First-principles data

When IrPdNi4Ge4Si2 (space group I4mm) is calculated with MACE-MPA-0 (machine-learned potential), the formation enthalpy is -0.21 eV/atom. We ran PBE0 on ThTlAuSe3 (space group Cmcm) and found that its strong optical absorption onset E_onset at 10 μm⁻¹ is 3.446 eV, its reflectivity at 589 nm is 26.61 %, its RI at 589 nm is 3.131, its absorption index k at 589 nm is 0.000, its RI at 193 nm is 2.095 and its absorption index k at 193 nm is 2.170. When EuCuAuGe2 (space group F222, orthorhombic) is calculated with DFT-PBEsol, the D(E) averaged from about 0.4 eV below to about 0.4 eV above EF is 1.585 states/eV per atom, the spin polarization near EF is 81.01 %, the maximum local spin moment is 6.474 Bohr magnetons and the energy relative to the composition-weighted average of EuCu2Ge2 and EuAu2Ge2 in their I4/mmm forms is 7.640 meV per atom. We ran DFT-HSE06 on v_Ga (q = 0) (site 2 of 2) in ordered In0.5Ga0.5N (space group Cc, monoclinic) (cell size N_atoms = 32) and found that its computed maximum bandgap in the neighbourhood of the Fermi energy is 0.742 eV, its computed energy of the lowest unoccupied state relative to the highest occupied state is 0.742 eV, its net spin magnetic moment per cell is 3 Bohr magnetons and its maximum local spin moment is 0.579 Bohr magnetons. As measured, In0.5Ga0.5N (alloy, wurtzite, P63mc) has a band gap of 1.75 eV (film, 295 K, optical absorption).